Calculated properties

h-BN (space group P63/mmc), +2.4% uniaxial strain along [1-100] by B3PW91 → computed minimum vertical band gap 6.197 eV [experiment: BN (hexagonal (layered), P63/mmc): smallest direct gap 6.42 eV (film, 300 K, photocurrent excitation spectroscopy)]